Within PET-OMAD-S (machine-learned potential), hexagonal GaZnTa4C2 [P-6m2, No. 187] is found to have an elastic constant C44 of 117.1 GPa, a Poisson's ratio (Hill average) of 0.268, a longitudinal speed of sound in a polycrystal of 4.894 km/s, a transverse speed of sound in a polycrystal of 2.755 km/s and an elastic Debye temperature of 378.9 K.
Within GGA-PBEsol, RhNi6Cu [P4/mmm] is found to have a magnetic moment of 0.52 μB/atom.
monoclinic PtPd5C2 [C2, No. 5] was studied in r²SCAN, where its density equals 11.79 g/cm³, its mean distance to the nearest neighbour equals 2.054 Å, its lattice constant a equals 8.819 Å, its lattice constant b equals 5.069 Å, its lattice constant c equals 5.613 Å and its β of the conventional cell equals 122.5 °.
hexagonal Sc2TlRbS4 [P-6m2, No. 187] was studied in PET-MAD-S 1.6+D3(BJ) (machine-learned potential), where its lowest optical phonon at the zone centre (negative if imaginary) equals 42.32 cm⁻¹.
orthorhombic NbKS3 [Amm2, No. 38] (ε_[001] = -1.2%, uniaxial) was studied in GGA-PBEsol (remark: doubtful: the k-mesh, or the interpolation on it, may be too coarse), where its energy relative to the unstrained cell equals 0.482 meV/atom.
Within rMGGAC, Ni2SSe [P-4m2] (remark: doubtful: the run may have ended in a false, metastable or unconverged electronic or spin state) is found to have a density of states within about 0.4 eV of the Fermi level of 0.567 states/eV per atom.
monoclinic CdMg2GeS4 [Cm, No. 8] (biaxially strained by +3% in the (001) plane, cell otherwise fixed) was studied in vdW-DF-C09, where its theoretical smallest direct gap equals 0.935 eV.
monoclinic PdTa2S6 [C2/m, No. 12] (+0.75% (001) biaxial strain) was studied in HSE06+D3(BJ) (remark: doubtful), where its theoretical smallest direct gap equals 0.778 eV.
Within HSE12s, orthorhombic V2MgO4 [Cmcm, No. 63] (spins antiparallel between neighbouring (010) planes) is found to have a largest spin moment on one atom of 1.633 μB. In the lab, V2MgO4 (tetragonally distorted spinel, I-4m2) shows an ordered moment of 0.47 μB (for V, neutron diffraction).
Within HSE, monoclinic NbTaY2O8 [P2, No. 3] is found to have a theoretical band gap of 5.16 eV.
tetragonal Sn3AlLa12 [P4/mmm, No. 123] was studied in GGA-PBEsol, where its density of states within about 0.4 eV of the Fermi level equals 1.164 states/eV per atom.
Within SOGGA11, hexagonal BiTh [P6_3/mmc, No. 194] is found to have a volume of 33.8 Å³/atom.
tetragonal TlLiTe2 [I-42d, No. 122] was studied in HSE, where its theoretical band gap equals 1.46 eV.
tetragonal Cu6Ca2P5 [I4/mmm, No. 139] was studied in r²SCAN, where its volume equals 15.0 Å³/atom.
orthorhombic Mg2PN3 [Cmc2_1, No. 36] (ε_[001] = +0.75%, uniaxial) was studied in HSE, where its theoretical smallest direct gap equals 5.848 eV, its median energy of the optical transitions equals 10.98 eV, its energy relative to the unstrained cell equals 0.266 meV/atom and its uniaxial stress, positive in tension equals 1.168 GPa.
Within GGA-PBEsol, trigonal Ga2Co2Ge [P-3m1, No. 164] is found to have a volume of 13.3 Å³/atom.